## Al4 As2 N1 P1 in P-42m, tetragonal, (001)-plane biaxial strain: -2%
HSE06 hybrid DFT results
cell volume per atom: 18.0 Å³ per atom

## beta-Nb2N in P-31m
r2SCAN meta-GGA results
cell length a: 5.299 Å
c-axis length: 4.984 Å
crystal density: 8.213 g/cc
mean nearest-neighbour distance: 2.160 Å
mean nearest-neighbour (NN) distance of niobium for a coordination number of 3: 2.163 Å
observed: a = 5.267, c = 4.987 Å; Nb2N (phase not stated): density = 8.08 g/cm³

## TiRhCu2 in P4/nmm
DFT (PBEsol) results
theoretical Eg: 0.00 eV

## Al1 Hf2 Pt3 in R-3m, rhombohedral
HSE06 hybrid DFT results
DOS within ~0.2 eV of EF: 0.479 states/eV per atom

## Ba1 Co1 F6 in R-3m, rhombohedral
DFT (PBEsol) results
remark: doubtful; without LO-TO splitting
highest Γ-point phonon frequency: 606 cm-1

## Ag3 Ba1 Y1 Zn1 in Cc, monoclinic
DFT (PBEsol) results
DOS within ~0.4 eV of EF: 0.640 states/eV per atom
maximum phonon frequency at Γ (simulation cell): 170.9 cm-1

## brookite TiO2
rigid-ion Morse (force field) results
cell volume per atom: 10.8 Å³ per atom
observed: volume = 10.72 Å³/atom (diffraction)

## Ga2 Ir2 La1 in I4/mmm, tetragonal
MACE-MPA-0 (machine-learned potential) results
Voigt–Reuss–Hill shear modulus: 46.17 GPa
isotropic Young's modulus in the Voigt–Reuss–Hill (VRH) scheme: 121.0 GPa
C11: 163.6 GPa
C12: 75.79 GPa
C13: 79.29 GPa
C33: 160.8 GPa

## zinc-blende Si0.5Ge0.5
DFT (PBEsol) results
average lattice thermal conductivity at 300 K: 116.9 W/m·K
Tr(κL)/3 at 300 K with zero isotopic mass variance: 162.1 W/m·K

## β-cristobalite SiO2 in I-42d, tetragonal, under +4.5% shear between [110] and [001]
r2SCAN meta-GGA results
remark: without LO-TO splitting
highest Γ-point phonon frequency: 1139 cm-1
observed: unstrained SiO2 (rutile (stishovite), P42/mnm): highest zone-centre phonon = 967 cm⁻¹ (Raman scattering)

## ordered Zn0.25Hg0.75S in I-42m, tetragonal
HSE06 hybrid DFT results
theoretical direct band gap: 0.970 eV

## C2 Si1 Ti1 in P-4m2, tetragonal, uniaxially strained by +2% along [001], zero transverse strain
DFT (PBEsol) results
lowest optical phonon frequency at Γ (imaginary shown as negative): 135.8 cm-1

## Ge2 Mg1 O6 Ru1 in C2/m, monoclinic
HSE06 hybrid DFT results
cell volume per atom: 11.0 Å³ per atom

## LiYCl4 in C2/m, -1% uniaxial strain along [010]
HSE06+D3 results
d_max from Li to its first coordination shell: 2.698 Å
average strain perpendicular to the loading direction: 0.315 %

## O4 Si1 Ti1 in Cmmm, orthorhombic
DFT (PBEsol) results
remark: doubtful
total (electronic + ionic) dielectric constant: 129.8
observed: Ti0.5Si0.5O2 (alloy): static permittivity = 23 (sol-gel film calcined at 600 C, 0.5 kHz to 13 MHz, approximate)

## Hf1 Pt1 Si1 in F-43m, cubic, at 2.5 GPa
PET-MAD-S 1.6+D3(BJ) (machine-learned potential) results
cell volume per atom: 18.1 Å³ per atom
observed: Hf1 Pt1 Si1 (Pnma) at ambient pressure: volume = 15.91 Å³/atom (diffraction)